First-principles data

WAl2Cu [P4/mmm], constrained to the WPt2Cu lattice by LDA (remark: doubtful) → ⟨vF⟩ 5.526 10⁵ m/s
Zr6CB5 [P4/mmm] by SevenNet-l3i5 (machine-learned potential) → K0 180 GPa
Ba2GaSi5In2 [Amm2] by PBEsol → formation enthalpy -0.22 eV atom⁻¹
L11 PtPd by HSE06 (remark: without LO-TO splitting) → highest optical phonon frequency at Γ 215 cm-1
Ra3SrTe4 [Cmmm] by r²SCAN → formation enthalpy -2.00 eV atom⁻¹
BaAg2SnS4 [I222], -3.6% uniaxial strain along [010] by r²SCAN (remark: without LO-TO splitting) → highest optical phonon frequency at Γ 353 cm-1
NaLuS2 [R-3m] by CAM-B3LYP → calculated energy gap 6.12 eV
Cd2Hg3SSeTe3 [Cm] by SevenNet-0 (machine-learned potential) → K0 35 GPa
InGa2AlAs3P [Cm] by r²SCAN → average distance d_avg from P to the 4 nearest atoms 2.439 Å, average distance d_avg from As to the 4 nearest atoms 2.495 Å
Y2ZnNiB2N2 [P-4m2] by r²SCAN → density of states N(E) averaged over approximately EF ± 0.2 eV 0.318 states/eV per atom
Ba2MgO2I2 [I4/mmm] by SevenNet-0 (machine-learned potential) → volume 28.3 Å3/atom
CsKO2Cl [Cm], constrained to the CsRbO2Cl lattice by WC → calculated energy gap 0.00 eV
BiSeBr [P21/m] by evGW0@r2SCAN → calculated energy gap 2.27 eV; vs experimental value: BiSeBr (Pnma): optical gap = 1.54 eV (light polarised E perpendicular to c)
Mg5Au [P4/mmm] by SCAN → formation enthalpy -0.27 eV atom⁻¹
LuIr4Au [F-43m] by PBEsol → density of states N(E) averaged over approximately EF ± 0.2 eV 1.100 states/eV per atom, G_Hill 67.61 GPa, VRH-averaged elastic modulus E 185.6 GPa, stiffness matrix element C11 294.6 GPa, stiffness matrix element C12 216.0 GPa, stiffness matrix element C44 97.24 GPa
Mg3CdSSeTe2 [Cm] by vdW-DF2 (remark: doubtful) → harmonic mean of the directional hole effective masses 0.521 m0
LaAgCuZn3 [P-6m2] by PBEsol → formation enthalpy -0.28 eV atom⁻¹
TiHfCAs [P63mc], on the lattice of TiNbCAs by LDA → density of states N(E) averaged over approximately EF ± 0.2 eV 0.628 states/eV per atom
SrBi2ZrO6 [R3] by SevenNet-0 (machine-learned potential) → wavenumber of the lowest-lying optical phonon at the Brillouin zone centre (negative if imaginary) 67.04 cm-1
ZrNiCuAl [F-43m], ε_biax = -0.75% in the (001) plane by MS-PBEl → density of states N(E) averaged over approximately EF ± 0.2 eV 0.440 states/eV per atom, ⟨vF⟩ 3.877 10⁵ m/s, strain energy Es 0.918 meV atom⁻¹, ⟨σ∥⟩ (tension positive) -1.279 GPa
VW3 [I4/mmm] by r2SCAN+rVV10 → volume 15.1 Å3/atom
Ga2AlBP4 [R3m] by HSE12s → calculated energy gap 1.66 eV
Ba3Y2S6 [I4/mmm] by LDA (VWN) → calculated energy gap 1.54 eV
AgNCO [Cmcm], ε_biax = +2% in the (100) plane by rVV10 → strain energy Es 0.862 meV atom⁻¹, ⟨σ∥⟩ (tension positive) 0.486 GPa
CaInSiH [P3m1] by optB88-vdW → harmonic mean of the directional hole effective masses 0.775 m0
Rb2KRhF6 [Fm-3m] by rev-vdW-DF2 → volume 17.8 Å3/atom; vs experimental value: volume = 17.48 Å³/atom (diffraction)
CaYRu2Si2 [P4mm] by PBEsol → wavenumber of the lowest-lying optical phonon at the Brillouin zone centre (negative if imaginary) 129.8 cm-1, ab-plane electron-phonon resistivity at 300 K 38.05 micro-ohm cm, phonon-limited resistivity along the c axis at 300 K 61.42 micro-ohm cm, electron-phonon coupling constant λ 0.296, mean free path of electrons at 300 K 4.799 nm
CaZnPN [P4/nmm] by MACE-MPA-0 (machine-learned potential) → wavenumber of the lowest-lying optical phonon at the Brillouin zone centre (negative if imaginary) 73.97 cm-1
As5P3 [P3m1], +3% uniaxial strain along [11-20], other dimensions held by rev-vdW-DF2 → density of states N(E) averaged over approximately EF ± 0.2 eV 0.153 states/eV per atom
Au2In2BiSb [P-4m2], ε_biax = +3% in the (001) plane by PET-OMat-S (machine-learned potential) → strain energy Es 8.760 meV atom⁻¹, ⟨σ∥⟩ (tension positive) 1.708 GPa
Mg3ZnCd [Imm2] by PBEsol (remark: without LO-TO splitting) → highest optical phonon frequency at Γ 278 cm-1
beta-Si3N4 by GFN1-xTB (tight binding) → volume 11.3 Å3/atom; vs experimental value: volume = 10.40 Å³/atom (295 K, diffraction)